DFT results

| compound | symmetry | case | functional | remark | result | observed |
|---|---|---|---|---|---|---|
| B2 RuGa | Pm-3m | +1% biaxial strain in the (110) plane | DFT (PBEsol) | - | resistivity ρ at 300 K 12.3 μΩ-cm | - |
| ferroelectric NaNO₂ | - | sheared by +2.25% between the [010] and [100] axes | DFT (r2SCAN) | - | ⟨d_NN⟩ 1.554 angstrom; distance from Na to its farthest first-shell neighbor 2.548 angstrom | - |
| tantalum niobium nitride (TaNbN) | P3m1 | - | SevenNet-l3i5 (machine-learned potential) | - | stiffness matrix element C44 89.05 GPa; ν_H 0.345; v_L (polycrystal) 5.647 km s⁻¹; polycrystalline shear wave velocity 2.743 km s⁻¹; Debye temperature (elastic) 383.1 K | - |
| L12 TiIr₃ | - | - | PET-OMAD-S (machine-learned potential) | without LO-TO splitting | highest optical phonon frequency at Γ 208 cm⁻¹ | - |
| hexagonal diamond Si | P6₃/mmc | uniaxial [11-20] strain of +0.8% | DFT (PBE) | - | average volume per atom 20.6 Å^3/atom | unstrained Si (Fd-3m): volume 20.02 Å³/atom (298 K, diffraction) |
| barium zinc nitride (Ba₂ZnN₂) | I4/mmm | - | PBE+D4 | - | average volume per atom 22.2 Å^3/atom | volume 22.51 Å³/atom (diffraction) |
| Mo₂AsSb | P-6m2 | - | DFT (PBEsol) | - | heat of formation -0.03 eV/atom | - |
| rock-salt CaO | - | - | DFT (PBEsol) | - | a 4.776 angstrom; mass density 3.419 g/cm^3; ⟨d_NN⟩ 2.388 angstrom; shortest O–neighbor distance in the first coordination shell 2.388 angstrom; distance from O to its farthest first-shell neighbor 2.388 angstrom | a = 4.81 Å (powder, X-ray diffraction), density 3300 kg/m³ (cubic, 293 K) |
| intermetallic NiCuAl | P3m1 | - | DFT (PBEsol) | - | DOS near E_F (about ±0.2 eV) 0.532 states/eV per atom; average v_F 4.927 10⁵ m/s; isotropic shear modulus μ (Hill approximation) 58.52 GPa; VRH Young's modulus 155.4 GPa; stiffness matrix element C11 230.3 GPa; stiffness matrix element C12 107.0 GPa | - |
| BaSrCl4 | P4/mmm | - | DFT (PBEsol) | - | harmonic average of the effective mass of holes over crystal directions 1.079 m_0; isotropic shear modulus μ (Hill approximation) 13.70 GPa; VRH Young's modulus 36.45 GPa; highest Gamma-point phonon wavenumber of the calculated cell 202.7 cm⁻¹; energy of mixing ΔE_mix (reference states: SrCl₂ and BaCl₂, both in space group Fm-3m) 6.791 meV per atom; ν_H 0.330 | - |
| L12 AuCu₃ | - | P = 12 GPa | DFT (PBEsol) | doubtful | average v_F 8.358 10⁵ m/s | - |
| cubic Na3SbSe4 | I-43m | +1% biaxial strain in the (001) plane | revPBE | - | average volume per atom 29.5 Å^3/atom | unstrained Na3SbSe4 (I-43m): volume 26.38 Å³/atom (diffraction) |
| w-BN | - | sheared by +0.75% between the [11-20] and [0001] axes | revPBE | - | m_e* 0.42 m_0 | - |
| hexagonal NiSb | - | - | DFT (PBEsol) | - | c-axis resistivity–mean free path product 10.21 10⁻¹⁶ Ω m² | - |
| sphalerite-type CdTe | - | under biaxial strain of +1.5% in the (001) plane | WC | - | calculated electronic band gap 0.51 eV | unstrained CdTe (zincblende, F-43m): band gap 1.4 eV |
| intermetallic ZrRu₃ | Pm-3m | - | PET-OMat-S (machine-learned potential) | - | bulk elastic modulus 211 GPa | - |
| tantalum silicide (Ta₂Si) | I4/mcm | P = 12 GPa | WC | - | DOS near E_F (about ±0.2 eV) 0.534 states/eV per atom | - |
| intermetallic WMo₂ | I4/mmm | - | DFT (r2SCAN) | without LO-TO splitting | highest optical phonon frequency at Γ 267 cm⁻¹ | - |
| rock-salt ScN | Fm-3m | - | DFT (r2SCAN) | - | average volume per atom 11.5 Å^3/atom | volume 11.39 Å³/atom (diffraction) |
| alpha-KHF₂ | - | P = 4 GPa | PET-OMAD-S (machine-learned potential) | - | bulk elastic modulus 49 GPa | KHF2 (I4/mcm) at ambient pressure: bulk modulus 25.1 GPa (powder) |
| thallium yttrium telluride (TlYTe₂) | R-3m | - | DFT (PBEsol) | - | stiffness matrix element C33 60.64 GPa; stiffness matrix element C44 31.78 GPa; ν_H 0.249; v_L (polycrystal) 3.071 km s⁻¹; polycrystalline shear wave velocity 1.776 km s⁻¹; Debye temperature (elastic) 183.3 K | - |
| rock-salt ZrC | - | - | DFT (PBEsol) | - | bulk elastic modulus 237 GPa | bulk modulus 209 GPa (ultrasonic) |
| zinc osmium oxide (ZnOsO₄) | P2/c | - | MACE-MPA-0 (machine-learned potential) | - | isotropic shear modulus μ (Hill approximation) 43.24 GPa; VRH Young's modulus 115.5 GPa; ν_H 0.336; v_L (polycrystal) 4.727 km s⁻¹; polycrystalline shear wave velocity 2.350 km s⁻¹; Debye temperature (elastic) 349.9 K | - |
| L12 ScAl₃ | - | P = 15 GPa | PET-OMAD-S (machine-learned potential) | - | average volume per atom 14.7 Å^3/atom | - |
| CaCN₂ | R-3m | P = 8 GPa | DFT (PBEsol) | - | average volume per atom 13.0 Å^3/atom | CaCN2 (R-3m) at ambient pressure: volume 14.54 Å³/atom (diffraction) |
| A15 V₃Au | Pm-3n | - | DFT (r2SCAN) | - | average volume per atom 14.2 Å^3/atom | V3Au (Pm-3m): volume 15.57 Å³/atom (diffraction) |
| hcp Hf | P6₃/mmc | - | DFT (PBE) | - | bulk elastic modulus 109 GPa | bulk modulus 109 GPa (hcp, polycrystal, 298 K) |
| Cd2SSe | P-4m2 | +2% uniaxial strain along [001] | DFT (PBEsol) | - | harmonic average of the effective mass of holes over crystal directions 0.190 m_0; energy relative to the unstrained structure 0.835 meV per atom; uniaxial stress (tension positive) 0.568 GPa | - |
| intermetallic Pt₆ZnSn | Fm-3m | - | revTPSS | doubtful: it includes the strain energy of another functional's geometry | heat of formation -0.41 eV/atom | - |
| CrB-type NiB | - | - | DFT (r2SCAN) | - | lowest Γ-point phonon frequency excluding acoustic modes (imaginary reported as negative) 204.4 cm⁻¹ | - |
| face-centered cubic Rh | - | - | rev-vdW-DF2 | - | calculated electronic band gap 0.00 eV | band gap 0 eV (a metal, no gap) |
| β-CuCl | - | - | TPSS | - | harmonic average of the effective mass of holes over crystal directions 1.032 m_0 | CuCl (F-43m): hole mass 2 m_e |